DFT results

compound & space group & system & observed & theory & remark & result \\
\hline
chalcopyrite MgGeAs$_2$ & - & - & - & DFT-PBEsol & - & formation energy -0.23 eV atom⁻¹ \\
Zn$_4$MgS$_3$O$_2$ & Imm2 & - & - & DFT (LDA) & doubtful: it includes the strain energy of another functional's geometry & energy of mixing ΔE$_{mix}$ (reference states: MgZn$_4$O$_5$ and MgZn$_4$S$_5$, both in space group Imm2) 58.27 meV/atom \\
Ba3CaZr4O12 & P-42m & - & - & DFT (r2SCAN) & - & conduction-band effective mass 0.70 m₀ \\
α-CsCl(110) & Pm$\bar{3}$m & film thickness 11.5 Å & bulk CsCl (Pm-3m): band gap 8.3 eV & TPSS & - & computed bandgap energy 4.70 eV \\
Ti$_2$N$_2$ClBr & R3m & 2D slab, 2L & - & PBE+D3(BJ) & doubtful & EA 5.16 eV \\
ZrHf$_2$CN$_2$(10$\bar{1}$0) & P$\bar{3}$m1 & film thickness 11.3 Å & - & r²SCAN+rVV10 & - & mean density of states in a window of roughly ±0.2 eV centred on E$_F$ 0.239 states/eV per atom \\
Ge$_7$C & P$\bar{4}$3m & - & - & DFT (r2SCAN) & - & crystal density 5.467 g/cm³; average nearest-neighbour interatomic distance 2.232 Å; a-axis lattice constant 5.407 Å; average distance from C to its 4 nearest neighbors 2.115 Å; average distance from Ge to its 4 nearest neighbors 2.382 Å \\
wurtzite ZnO & P63mc & (10-10) surface, 5.6 Å film & ionisation energy 8 eV ((10-10) face) & HSE06@PBE & - & ionization potential (IP) 7.38 eV \\
WNbSi$_4$(100) & C2/m & film thickness 12.1 Å & - & DFT-PBE & - & specific surface energy 2.08 J/m² \\
AlBaGe & P$\bar{6}$m2 & V$_{Al}^{0}$, 24 atoms/cell & - & DFT-PBE & - & mean density of states in a window of roughly ±0.4 eV centred on E$_F$ 0.552 states/eV per atom \\
zinc-blende GaP & F-43m & (110) surface, 17.3 Å film & electron affinity 3.45 eV (single crystal, (110) face, cleaved surface, approximate preliminary value, photoemission) & PBEsol+D3(BJ) & - & EA 4.36 eV \\
La$_2$BaCl$_8$ & C2/m & - & - & MACE-MPA-0 (machine-learned potential) & - & average volume per atom 27.8 Å3/atom \\
B20 NiSi(001) & - & film thickness 11.2 Å & - & DFT (r2SCAN) & - & average nearest-neighbour interatomic distance 2.309 Å; film thickness (nucleus to nucleus) 9.860 Å; shortest interatomic contact 2.250 Å \\
AlInS$_3$ & R3c & - & - & DFT-PBEsol & - & elastic Debye temperature θ$_D$ 385.7 K \\
Si$_7$Ge & R3 & - & - & DFT (r2SCAN) & - & formation energy 0.20 eV atom⁻¹ \\
Cr$_2$MoGe$_6$(001) & C222 & film thickness 13.4 Å & - & MACE-MPA-0 (machine-learned potential) & - & specific surface energy 0.77 J/m² \\
MnCoSn & P63/mmc & (11-20) surface, 6.4 Å film & - & DFT-PBEsol & - & magnetic moment 1.33 μB per atom \\
Cu & Fm-3m & (111) surface, 8.4 Å film & Cu (Fm-3m): mean surface energy 1.65 J/m² & revPBE & doubtful: it includes the strain energy of another functional's geometry & specific surface energy 1.17 J/m² \\
cubic ZnTe & - & - & volume 28.22 Å³/atom (diffraction) & vdW-DF-cx & - & average volume per atom 29.2 Å3/atom \\
B2 HfRu & Pm-3m & (110) surface, 11.5 Å film & - & DFT-PBE & - & computed bandgap energy 0.00 eV \\
3R-AlAgO$_2$ & - & V$_{Ag}^{0}$, 28 atoms/cell & - & DFT (r2SCAN) & - & total spin magnetic moment of the cell 1 Bohr magnetons; maximum site-projected spin moment 0.096 Bohr magnetons \\
Sn$_2$KAsBr$_2$(11$\bar{2}$0) & P$\bar{6}$m2 & film thickness 4.2 Å & - & DFT (r2SCAN) & - & average nearest-neighbour interatomic distance 2.872 Å; film thickness (nucleus to nucleus) 2.098 Å; shortest interatomic contact 2.770 Å \\
Ba2LiOsO6 & Fm-3m & - & a = 8.079 Å (10 K, time-of-flight neutron powder diffraction) & DFT-PBEsol & - & a-axis lattice constant 8.049 Å; crystal density 7.233 g/cm³; average nearest-neighbour interatomic distance 2.105 Å; shortest interatomic contact 1.889 Å \\
MoW$_2$S$_3$Se$_3$ & - & Br$_{S}$ (site 2 of 3) in a sheet, 1 out of 9 & - & DFT-PBE & - & EA 3.80 eV \\
AlB2-type ScB$_2$(11$\bar{2}$0) & - & film thickness 6.3 Å & work function 5 eV (single crystal, (11-20) face, synchrotron X-ray photoemission) & DFT-PBE & - & vacuum work function 3.80 eV \\
CuNiCo & I4mm & - & - & EAM (force field) & - & bulk elastic modulus 157 GPa \\
WTaSe$_4$ & C2/m & 2D slab, 2L & - & PBE+D3(BJ) & - & vacuum work function 5.33 eV \\
Al$_3$NiRhIr & P4mm & - & - & MACE-MPA-0 (machine-learned potential) & - & average volume per atom 13.1 Å3/atom \\
AgCuAl2 & P-6m2 & (11-20) surface, 8.5 Å film & - & DFT-PBEsol & - & vacuum work function 4.19 eV \\
OsCaSrH$_6$(110) & F$\bar{4}$3m & film thickness 10.4 Å & - & DFT-PBEsol & - & ionization potential (IP) 4.02 eV \\
RuZrTi$_2$O$_8$ & Immm & - & - & DFT (r2SCAN) & - & magnetic moment 0.17 μB per atom \\
Ag$_2$ClBr & P3m1 & Ni$_{Ag}$ (next to 1 Br and 3 Cl), 1 out of 18 & - & DFT-PBEsol & - & substitution energy E$_{sub}$ 1.14 eV \\